First-principles data

Formula	Space group	Case	Theory	Result	observed
Pt3Cu	Cmmm	-	r²SCAN	average DOS within approximately ±0.2 eV of the Fermi level 0.777 states/eV per atom; mean Fermi velocity ⟨vF⟩ 5.321 10⁵ m/s; free-carrier plasma energy averaged over all directions 7.476 eV; direction-averaged ρλ 6.038 10⁻¹⁶ Ω m²	-
ordered Sn0.4Si0.4Ge0.2	R3m	-1.6% uniaxial strain along [0001]	GGA-PBEsol	volume per atom 25.8 Å3/atom	-
SnSiC	Cm	-	r2SCAN+SOC	volume per atom 16.8 Å3/atom	-
Fe2B	C2/m	-	GGA-PBEsol	average DOS within approximately ±0.2 eV of the Fermi level 0.786 states/eV per atom; spin polarisation near the Fermi level -16.07 %; maximum spin magnetic moment on a single atom 1.848 μB	Fe2B (tetragonal CuAl2-type, I4/mcm): ordered moment = 1.9 μB (for Fe)
HfAlB4	P6/mmm	2 + 2 superlattice	HSE	calculated E_gap 0.00 eV	-
CaInO6I	P312	-	r²SCAN	conduction-band effective mass 0.48 mₑ	-
Cu4TiTe4	I-42m	-	r²SCAN	conduction-band effective mass 0.81 mₑ	-
Au2Ni3AgIn2	C222	-	SevenNet-l3i5 (machine-learned potential)	volume per atom 16.2 Å3/atom	-
ferroelectric LiNbO3	-	-	TPSS	calculated E_gap 3.53 eV	optical gap = 3.95 eV (taking the gap as indirect, at an unstated temperature, by optical absorption, on a near-stoichiometric single crystal)
MgCd2S2Se	Imm2	-	HSE	calculated minimum direct band gap 2.442 eV	-
ordered In0.5Al0.5Sb	R3m	-	HSE	lattice constant a 4.493 angstrom; unit cell dimension c 44.10 angstrom; theoretical density 4.979 g/cm³; average nearest-neighbor distance ⟨dNN⟩ 2.722 angstrom; min. Sb–1NN distance 2.665 angstrom; longest Sb bond length in the first coordination shell 2.833 angstrom	-
HgBe3S3Se	R3m	-	r²SCAN	lattice constant a 3.642 angstrom; unit cell dimension c 36.80 angstrom; theoretical density 4.747 g/cm³; average nearest-neighbor distance ⟨dNN⟩ 2.147 angstrom; min. S–1NN distance 2.059 angstrom; longest S bond length in the first coordination shell 2.210 angstrom	-
B5N2SbPAs	Cm	-	r²SCAN	calculated E_gap 0.00 eV	-
ZnSiN2	R3m	+6.75% shear strain between [1-100] and [0001]	HSE	calculated E_gap 2.00 eV	-
MgHg2Se2Te	Cm	-	r²SCAN	average nearest-neighbor distance at the 4-coordinate Hg site 2.739 angstrom	-
CuAu-ordered CuAlSe2	P-4m2	-	rev-vdW-DF2	enthalpy of formation -0.54 eV atom⁻¹	-